{"formula": "GaBiTe₂", "sg": "R3̄m", "xc": "HSE", "calculated smallest valence-to-conduction band gap at the same k-point [eV]": 0.414, "median photon energy hν for optical transitions [eV]": 1.487}
{"formula": "PdPtGeSi", "sg": "Pmc2₁", "case": "at the lattice parameters of CoPtGeSi", "xc": "r²SCAN", "average DOS within approximately ±0.2 eV of the Fermi level [states/eV per atom]": 0.212}
{"formula": "In₂AlP₂As", "sg": "P3m1", "xc": "GGA-PBEsol", "hole effective mass (harmonic mean over directions) [m_e]": 0.165, "VRH shear modulus G [GPa]": 34.22, "Young's modulus E in the Hill approximation [GPa]": 87.99, "elastic constant C11 [GPa]": 121.3, "elastic constant C12 [GPa]": 45.81}
{"formula": "Ac2NOBr", "sg": "P3m1", "xc": "GGA-PBEsol", "average volume per atom [Å^3/atom]": 23.8}
{"formula": "Fe₂PtPd", "sg": "P4/mmm", "case": "under biaxial strain of +2.4% in the (001) plane, other dimensions fixed", "xc": "r²SCAN", "total magnetic moment per atom [Bohr magnetons per atom]": 1.80}
{"formula": "Na8Se3S", "sg": "Pm-3m", "xc": "PBEsol+D3(BJ)", "remark": "doubtful: it includes the strain energy of another functional's geometry", "energy of mixing ΔE_mix (reference states: Na₂S and Na₂Se, both in space group Fm3̄m) [meV per atom]": 2.827}
{"formula": "KLaTi₂O₆", "sg": "C2/m", "xc": "r²SCAN+D3(BJ)", "calculated smallest valence-to-conduction band gap at the same k-point [eV]": 3.976}
{"formula": "ordered PtSe₁.₅Te₀.₅", "sg": "P3m1", "xc": "rVV10", "formation energy from the elements [eV/atom]": -0.34}
{"formula": "CsKRb₂Te₂", "sg": "P3̄m1", "xc": "GGA-PBEsol", "ε_s": 14.7}
{"formula": "wurtzite boron phosphide", "sg": "P6₃mc", "case": "uniaxially strained by -1.2% along [0001]", "xc": "r²SCAN", "remark": "without LO-TO splitting", "highest optical phonon frequency at Γ [cm⁻¹]": 825, "experiment": "unstrained BP (zinc blende, F-43m): highest zone-centre phonon = 794 cm⁻¹ (300 K, Raman scattering)"}
{"formula": "Zr₃PdAu₅Al₃", "sg": "Imm2", "xc": "r²SCAN", "formation energy from the elements [eV/atom]": -0.64}
{"formula": "SrRhF₆", "sg": "R3̄", "xc": "r²SCAN", "remark": "doubtful: two programs disagree under PBEsol", "mass density [g/cm^3]": 4.083, "cell parameter a [angstrom]": 5.325, "c-axis length [angstrom]": 15.13}
{"formula": "TaRh", "sg": "P4/mmm", "xc": "GGA-PBEsol", "minimum optical phonon frequency ω_min at the Γ point (imaginary modes negative) [cm⁻¹]": 140.3}
{"formula": "NbCoNiAl", "sg": "F4̄3m", "case": "uniaxially strained by +2% along [111]", "xc": "GGA-PBEsol", "average DOS within approximately ±0.2 eV of the Fermi level [states/eV per atom]": 1.001, "Fermi velocity averaged over the Fermi surface [10⁵ m/s]": 2.090, "largest local spin magnetic moment μ_spin [Bohr magnetons]": 0.000, "total energy per atom referenced to zero strain [meV per atom]": 1.541, "stress along the uniaxial loading direction (positive for tension) [GPa]": 1.666, "degree of spin polarisation around E_F [%]": -25.90}
{"formula": "Co₂WSi₃", "sg": "P4̄m2", "xc": "MVS", "calculated smallest valence-to-conduction band gap at the same k-point [eV]": 0.908}
{"formula": "Nb₂Zn", "sg": "P4/nmm", "xc": "HSEsol", "calculated band gap E_g [eV]": 0.00}
{"formula": "Ga₂NP", "sg": "P3m1", "case": "ε_biax = +2.4% in the (101̄0) plane", "xc": "LDA", "remark": "doubtful: the average over energy may be far from the value at the Fermi level itself, and can even change the other way", "average DOS within approximately ±0.2 eV of the Fermi level [states/eV per atom]": 0.083}
{"formula": "FrRbTiCl₆", "sg": "F4̄3m", "xc": "GGA-PBEsol", "calculated smallest valence-to-conduction band gap at the same k-point [eV]": 2.243}
{"formula": "ScNaSe₂", "sg": "R3m", "case": "at the lattice parameters of ScAgSe₂", "xc": "GGA-PBEsol", "calculated smallest valence-to-conduction band gap at the same k-point [eV]": 2.051}
{"formula": "Cu3Au-type Mn₃Ge", "case": "uniaxially strained by +2.4% along [001]", "xc": "GGA-PBEsol", "average volume per atom [Å^3/atom]": 11.6}
{"formula": "CuZnGa", "sg": "P6̄2m", "xc": "GGA-PBEsol", "average volume per atom [Å^3/atom]": 13.8}
{"formula": "hexagonal delafossite ScCuO₂", "xc": "GGA-PBEsol", "cell parameter a [angstrom]": 3.207, "c-axis length [angstrom]": 11.32, "mass density [g/cm^3]": 4.627, "mean nearest-neighbour (NN) spacing [angstrom]": 1.890, "mean interatomic distance between scandium and its 6 nearest neighbouring atoms [angstrom]": 2.111, "experiment": "a = 3.217, c = 11.405 Å (200 K, diffraction)"}
{"formula": "HfSnGe₂O₈", "sg": "Cmm2", "xc": "GGA-PBEsol", "average volume per atom [Å^3/atom]": 10.9}
{"formula": "Ga3Al2BAs6", "sg": "P3m1", "xc": "GFN1-xTB (tight binding)", "VRH shear modulus G [GPa]": 30.24, "Young's modulus E in the Hill approximation [GPa]": 79.38, "elastic constant C11 [GPa]": 111.9, "elastic constant C12 [GPa]": 54.61, "elastic constant C13 [GPa]": 41.25, "elastic constant C33 [GPa]": 137.7}